Formula; Symmetry; Case; Theory; Result; lab value
α-SnO; P4/nmm; -; rev-vdW-DF2; calculated smallest direct gap 2.042 eV; smallest direct gap = 2.27 eV
CaPbTe2 (calcium lead telluride); P4/mmm; -; GGA-PBE; volume 34.2 Å³ per atom; -
ordered Ge0.25Si0.75; P-6m2; +0.75% biaxial strain in the (11-20) plane; Tersoff (force field); "energy relative to the unstrained cell 1.349 meV/atom; mean in-plane stress, positive in tension 1.381 GPa"; -
Sr2FeNbO6 (strontium iron niobium oxide); P4/mmm; -; r2SCAN+rVV10; calculated band gap 0.00 eV; Sr2FeNbO6 (cubic double perovskite, Fm-3m): band gap = 2.06 eV
Co4GeSi3; R3; +2% uniaxial strain along [11-20]; GGA-PBEsol; volume 11.1 Å³ per atom; -
ZnWO4; -; sheet, +1% biaxial strain in its plane; GGA-PBEsol; "mean distance to the nearest neighbour 1.858 Å; height between the outermost atoms 4.376 Å; shortest distance from Zn to its first shell of neighbours 1.962 Å; longest distance from Zn to its first shell of neighbours 1.992 Å"; -
CSi3; C2; -; GFN1-xTB (tight binding); volume 16.2 Å³ per atom; -
AgZn intermetallic; P-6m2; -; MACE-MPA-0 (machine-learned potential); "shear modulus (Hill average) 29.54 GPa; Young's modulus (Hill average) 78.96 GPa; energy relative to the CsCl type structure 0.77 meV/atom; Poisson's ratio (Hill average) 0.336; longitudinal speed of sound in a polycrystal 3.704 km/s; transverse speed of sound in a polycrystal 1.839 km/s"; -
MgCu5O6 (magnesium copper oxide); Cm; -; MACE-MPA-0 (machine-learned potential); bulk modulus 127 GPa; -
CdZnSSe; Cm; +3% biaxial strain in the (010) plane; GGA-PBE; calculated smallest direct gap 0.658 eV; Cd0.5Zn0.5S0.5Se0.5 (wurtzite, P63mc): band gap = 2.43 eV (film, 300 K, optical transmission)
RuCoAl2 intermetallic; Fm-3m; -2.4% uniaxial strain along [111], other dimensions held; GGA-PBEsol; "density of states within about 0.2 eV of the Fermi level 0.502 states/eV per atom; mean Fermi velocity 4.735 10⁵ m/s; energy relative to the unstrained cell 9.192 meV/atom; uniaxial stress, positive in tension -10.26 GPa"; -
cubic Ag2O; Pn-3m; -1.5% biaxial strain in the (001) plane, other dimensions held; HSE; calculated smallest direct gap 1.284 eV; unstrained Ag2O (Pn-3m): band gap = 1.2 eV
Sr2ZrHfO6 (strontium zirconium hafnium oxide); P4/mcc; -; MACE-MPA-0+D3(BJ) (machine-learned potential); volume 13.9 Å³ per atom; -
ordered W0.5Mo0.5O3; P4mm; -1.2% biaxial strain in the (001) plane; PET-OMat-S (machine-learned potential); "energy relative to the unstrained cell 5.386 meV/atom; mean in-plane stress, positive in tension -5.008 GPa"; -
SnTaSe4 (tin tantalum selenide); -; 2D sheet; GGA-PBE; work function 5.32 eV; -
IrO2 (iridium oxide); P42/mnm; +1% uniaxial strain along [001]; r²SCAN; lowest optical phonon at the zone centre (negative if imaginary) 180.1 cm⁻¹; -
MnFeCo3Ni3 intermetallic; Pmm2; -; vdW-DF; net magnetic moment 1.32 μB per atom; -
Cs2SnBrI5; I4mm; -1.2% biaxial strain in the (001) plane; GGA-PBEsol; "energy relative to the unstrained cell 0.637 meV/atom; mean in-plane stress, positive in tension -0.208 GPa"; -
La2AlRuSe6 (lanthanum aluminum ruthenium selenide); P4/mmm; -; LDA; volume 22.5 Å³ per atom; -
TiHfCN; P4/mmm; -2.4% biaxial strain in the (100) plane; WC; "density of states within about 0.2 eV of the Fermi level 0.298 states/eV per atom; mean Fermi velocity 6.602 10⁵ m/s"; -
Hf2ZrTi2S10 (hafnium zirconium titanium sulfide); -; 2D sheet, +0.5% uniaxial strain in its plane, at right angles to a shortest lattice vector; GGA-PBEsol; "hole mass (harmonic mean over directions) 0.193 m_e; energy relative to the unstrained cell 0.125 meV/atom; uniaxial stress, positive in tension 0.389 N/m"; -
PtNiSi (platinum nickel silicide); P63/mmc; -; SevenNet-l3i5 (machine-learned potential); lowest optical phonon at the zone centre (negative if imaginary) -155.3 cm⁻¹; -
KCoNiIn9 intermetallic; P-6m2; +2.4% biaxial strain in the (10-10) plane, other dimensions held; GGA-PBE; "energy relative to the unstrained cell 8.366 meV/atom; mean in-plane stress, positive in tension 2.126 GPa"; -
SnCdZn2O4; Pm; -; GGA-PBE; mean electron effective mass 0.49 electron masses; -